- cadmium germanium nitride [I-42d, no. 122]: DFT (r2SCAN) B0 163 GPa
- diiron trioxide [Ia-3, no. 206]: r2SCAN+U B0 202 GPa [lab value: Fe2O3 (R-3c): bulk modulus 231 GPa (powder, X-ray diffraction under hydrostatic compression below 30 kbar)]
- Sm3AuO6 [P-1]: DFT (r2SCAN) B0 142 GPa
- Y2O2(O2) [C2/m, no. 12]: r2SCAN+rVV10 B0 148 GPa